{"compound": "Rb2CdSiTe4", "space_group": "I-42m", "method": "PBEsol", "calculated E_g (direct) [eV]": 1.192}
{"compound": "α-PbO", "space_group": "P4/nmm", "system": "-2% uniaxial strain along [100]", "method": "MN15", "calculated E_g (direct) [eV]": 4.756, "lab value": "unstrained PbO (P4/nmm): smallest direct gap 2.84 eV (300 K, optical absorption)"}
{"compound": "CsNa2As", "space_group": "R-3m", "method": "rSCAN", "calculated E_g (direct) [eV]": 0.437}
{"compound": "AgCuZnSiSe4", "space_group": "I-4", "method": "PBEsol", "calculated E_g (direct) [eV]": 0.266}